{"formula": "Ti3ZrSi4", "sg": "Pmmm, No. 47", "xc": "PET-OMAD-S (machine-learned potential)", "G_Hill [GPa]": 41.19, "E_VRH [GPa]": 111.5}
{"formula": "cadmium dichloride (CdCl2)", "sg": "Pnnm, No. 58", "xc": "DFT-PBEsol", "G_Hill [GPa]": 13.55, "E_VRH [GPa]": 35.81, "Voigt-Reuss-Hill Poisson ratio ν_VRH": 0.322, "polycrystalline transverse sound velocity [km s⁻¹]": 1.805, "elastic Debye temperature θD [K]": 207.5}
{"formula": "Fe2CoPd", "sg": "P4/mmm, No. 123", "xc": "EAM (force field)", "G_Hill [GPa]": 38.38, "E_VRH [GPa]": 106.4, "C11 [GPa]": 223.8, "C12 [GPa]": 127.2, "C13 [GPa]": 158.8, "C33 [GPa]": 152.0}
{"formula": "Sn2PbSi", "sg": "P3m1, No. 156", "xc": "PET-MAD-S 1.6 (machine-learned potential)", "G_Hill [GPa]": 17.90, "E_VRH [GPa]": 47.22, "C11 [GPa]": 67.83, "C12 [GPa]": 33.97, "C13 [GPa]": 26.58, "C33 [GPa]": 81.74}
{"formula": "B2NP", "sg": "P-6m2, No. 187", "xc": "rev-vdW-DF2", "G_Hill [GPa]": 42.73, "E_VRH [GPa]": 110.5, "C11 [GPa]": 436.7, "C12 [GPa]": 230.0, "C13 [GPa]": -1.04, "C33 [GPa]": 29.97}
{"formula": "HfNbVSi6", "sg": "P2", "xc": "SevenNet-l3i5 (machine-learned potential)", "G_Hill [GPa]": 67.15, "E_VRH [GPa]": 178.0}
{"formula": "TlGaSb2", "sg": "P-4m2, No. 115", "xc": "SevenNet-l3i5 (machine-learned potential)", "G_Hill [GPa]": 10.54, "E_VRH [GPa]": 28.81, "C11 [GPa]": 53.67, "C12 [GPa]": 25.38, "C13 [GPa]": 30.02, "C33 [GPa]": 47.28}
{"formula": "SnWO5", "sg": "Pm", "xc": "PET-OMat-S (machine-learned potential)", "G_Hill [GPa]": 62.57, "E_VRH [GPa]": 159.0, "Voigt-Reuss-Hill Poisson ratio ν_VRH": 0.271, "longitudinal sound velocity vl (polycrystalline) [km s⁻¹]": 5.585, "polycrystalline transverse sound velocity [km s⁻¹]": 3.133, "elastic Debye temperature θD [K]": 428.3}
{"formula": "Ta5NbN6", "sg": "P-6", "xc": "SevenNet-0 (machine-learned potential)", "G_Hill [GPa]": 81.47, "E_VRH [GPa]": 224.1, "C11 [GPa]": 353.2, "C12 [GPa]": 254.2, "C13 [GPa]": 241.9, "C33 [GPa]": 558.6}
{"formula": "rock salt indium mononitride", "sg": "Fm-3m, No. 225", "case": "cell parameters taken from HfN", "xc": "DFT (LDA)", "G_Hill [GPa]": 152.6, "E_VRH [GPa]": 392.5, "C11 [GPa]": 522.5, "C12 [GPa]": 197.2, "C44 [GPa]": 146.2}
{"formula": "half-Heusler YPdSb", "xc": "DFT-PBEsol", "G_Hill [GPa]": 48.86, "E_VRH [GPa]": 125.9, "C11 [GPa]": 160.2, "C12 [GPa]": 68.91, "C44 [GPa]": 51.14}
{"formula": "Al6P5As", "sg": "P3m1", "xc": "MACE-MPA-0 (machine-learned potential)", "G_Hill [GPa]": 42.71, "E_VRH [GPa]": 111.3, "C11 [GPa]": 162.2, "C12 [GPa]": 65.61, "C13 [GPa]": 54.70, "C33 [GPa]": 174.8}
{"formula": "zinc tin diarsenide (ZnSnAs2)", "sg": "P-4m2, No. 115", "experiment": "ZnSnAs2 (I-42d): Young's modulus 97.7 GPa, transverse speed of sound 2.49 km/s", "xc": "SevenNet-l3i5 (machine-learned potential)", "G_Hill [GPa]": 19.20, "E_VRH [GPa]": 51.13, "total-energy difference E − E_I-42d [meV atom⁻¹]": 3.93, "Voigt-Reuss-Hill Poisson ratio ν_VRH": 0.332, "longitudinal sound velocity vl (polycrystalline) [km s⁻¹]": 3.814, "polycrystalline transverse sound velocity [km s⁻¹]": 1.914}
{"formula": "In3ScN4", "sg": "R3m, No. 160", "xc": "DFT-PBEsol", "G_Hill [GPa]": 49.42, "E_VRH [GPa]": 132.5, "C11 [GPa]": 228.3, "C12 [GPa]": 107.3, "C13 [GPa]": 86.02}
{"formula": "IrCu5", "sg": "C2/m, No. 12", "xc": "SevenNet-0 (machine-learned potential)", "G_Hill [GPa]": 48.10, "E_VRH [GPa]": 131.5}
{"formula": "yttrium indate (YInO3)", "sg": "R32, No. 155", "xc": "MACE-MPA-0+D3(BJ) (machine-learned potential)", "G_Hill [GPa]": 55.70, "E_VRH [GPa]": 148.6, "C11 [GPa]": 248.0, "C12 [GPa]": 132.8, "C13 [GPa]": 108.2, "C33 [GPa]": 179.6}
{"formula": "platinum disulphide (PtS2)", "sg": "P-3m1, No. 164", "xc": "optB88-vdW", "G_Hill [GPa]": 38.17, "E_VRH [GPa]": 92.58, "C11 [GPa]": 204.7, "C12 [GPa]": 60.41, "C13 [GPa]": 29.24}
{"formula": "PtCo3GeS2", "sg": "R-3m, No. 166", "xc": "MACE-MPA-0 (machine-learned potential)", "G_Hill [GPa]": 36.60, "E_VRH [GPa]": 99.06, "C11 [GPa]": 151.3, "C12 [GPa]": 82.10, "C13 [GPa]": 96.35, "C33 [GPa]": 164.4}
{"formula": "Mn3Co2Ni7", "sg": "P2/m", "xc": "MEAM (force field)", "G_Hill [GPa]": 73.63, "E_VRH [GPa]": 194.4, "Voigt-Reuss-Hill Poisson ratio ν_VRH": 0.320, "longitudinal sound velocity vl (polycrystalline) [km s⁻¹]": 5.718, "polycrystalline transverse sound velocity [km s⁻¹]": 2.941, "elastic Debye temperature θD [K]": 437.3}
{"formula": "CsGeFI2", "sg": "P4/mmm, No. 123", "xc": "DFT-r2SCAN", "G_Hill [GPa]": 15.12, "E_VRH [GPa]": 38.39, "C11 [GPa]": 53.92, "C12 [GPa]": 6.81, "C13 [GPa]": 16.02}
{"formula": "GaAl2F9", "sg": "P4/mmm, No. 123", "xc": "SevenNet-l3i5 (machine-learned potential)", "G_Hill [GPa]": 69.38, "E_VRH [GPa]": 174.4, "C11 [GPa]": 281.1, "C12 [GPa]": 39.51, "C13 [GPa]": 38.43, "C33 [GPa]": 281.9}
{"formula": "In2GaSb3", "sg": "P3m1, No. 156", "xc": "DFT-PBEsol", "G_Hill [GPa]": 22.74, "E_VRH [GPa]": 58.37, "C11 [GPa]": 78.22, "C12 [GPa]": 29.47, "C13 [GPa]": 25.73, "C33 [GPa]": 86.58}
{"formula": "ScAlN2", "sg": "P4/mmm, No. 123", "xc": "PET-OMAD-S (machine-learned potential)", "G_Hill [GPa]": 173.7, "E_VRH [GPa]": 407.2, "C11 [GPa]": 475.0, "C12 [GPa]": 45.45, "C13 [GPa]": 110.8, "C33 [GPa]": 380.1}
{"formula": "RbKAl2H8", "sg": "Cmmm, No. 65", "xc": "SevenNet-0 (machine-learned potential)", "remark": "doubtful", "G_Hill [GPa]": 15.46, "E_VRH [GPa]": 39.40, "Voigt-Reuss-Hill Poisson ratio ν_VRH": 0.274, "longitudinal sound velocity vl (polycrystalline) [km s⁻¹]": 4.957, "polycrystalline transverse sound velocity [km s⁻¹]": 2.765, "elastic Debye temperature θD [K]": 392.2}
{"formula": "Co3Pd3Ni2", "sg": "Pmm2, No. 25", "xc": "PET-OMat-S (machine-learned potential)", "G_Hill [GPa]": 71.35, "E_VRH [GPa]": 185.8, "Voigt-Reuss-Hill Poisson ratio ν_VRH": 0.302, "longitudinal sound velocity vl (polycrystalline) [km s⁻¹]": 4.999, "polycrystalline transverse sound velocity [km s⁻¹]": 2.663, "elastic Debye temperature θD [K]": 380.1}
{"formula": "wurtzite InP", "sg": "P63mc", "experiment": "InP (F-43m): shear modulus 33 GPa, Poisson's ratio 0.292 (isotropic average of measured elastic constants), microindentation hardness 4.1 GPa; InP (zincblende, F-43m): Young's modulus 92 GPa (single crystal, 300 K, any direction within (111) plane, derived from measured elastic constants, ultrasound velocity), longitudinal speed of sound 5.13 km/s (300 K)", "xc": "Vashishta (force field)", "G_Hill [GPa]": 31.86, "E_VRH [GPa]": 82.63, "relative energy vs. the sphalerite-type polymorph [meV atom⁻¹]": 3.97, "Voigt-Reuss-Hill Poisson ratio ν_VRH": 0.297, "Vickers hardness (empirical model) [GPa]": 4.811, "longitudinal sound velocity vl (polycrystalline) [km s⁻¹]": 4.851}
{"formula": "L10 PdFe", "sg": "P4/mmm", "xc": "CHGNet 0.3.0 (machine-learned potential)", "remark": "doubtful: it relaxed to a cell whose proportions differ from the given one's by over 8%", "G_Hill [GPa]": 18.89, "E_VRH [GPa]": 53.87, "C11 [GPa]": 139.3, "C12 [GPa]": 107.7, "C13 [GPa]": 113.8, "C33 [GPa]": 136.8}
{"formula": "Al3PAs2", "sg": "Imm2, No. 44", "xc": "GFN1-xTB (tight binding)", "G_Hill [GPa]": 31.82, "E_VRH [GPa]": 82.63, "Voigt-Reuss-Hill Poisson ratio ν_VRH": 0.298, "Vickers hardness (empirical model) [GPa]": 4.805, "longitudinal sound velocity vl (polycrystalline) [km s⁻¹]": 5.734, "polycrystalline transverse sound velocity [km s⁻¹]": 3.074}
{"formula": "Y2In2AlGaN6", "sg": "Pm, No. 6", "xc": "MACE-MPA-0+D3(BJ) (machine-learned potential)", "G_Hill [GPa]": 74.13, "E_VRH [GPa]": 194.0, "Voigt-Reuss-Hill Poisson ratio ν_VRH": 0.308, "longitudinal sound velocity vl (polycrystalline) [km s⁻¹]": 6.267, "polycrystalline transverse sound velocity [km s⁻¹]": 3.298, "elastic Debye temperature θD [K]": 480.3}
{"formula": "ScTaC2", "sg": "P63/mmc", "xc": "PET-OMat-S (machine-learned potential)", "G_Hill [GPa]": 120.8, "E_VRH [GPa]": 306.0, "C11 [GPa]": 403.6, "C12 [GPa]": 110.1, "C13 [GPa]": 153.0, "C33 [GPa]": 329.4}
{"formula": "carborundum (SiC)", "sg": "P-6m2, No. 187", "experiment": "SiC (phase not stated): shear modulus 170 GPa (polycrystal, 298 K), Young's modulus 440 GPa (298 K)", "xc": "DFT-r2SCAN", "G_Hill [GPa]": 173.1, "E_VRH [GPa]": 404.8, "C11 [GPa]": 502.8, "C12 [GPa]": 88.50, "C13 [GPa]": 26.23}
{"formula": "InGa2AlSb4", "sg": "Pm", "xc": "PET-OMat-S (machine-learned potential)", "G_Hill [GPa]": 24.09, "E_VRH [GPa]": 60.81}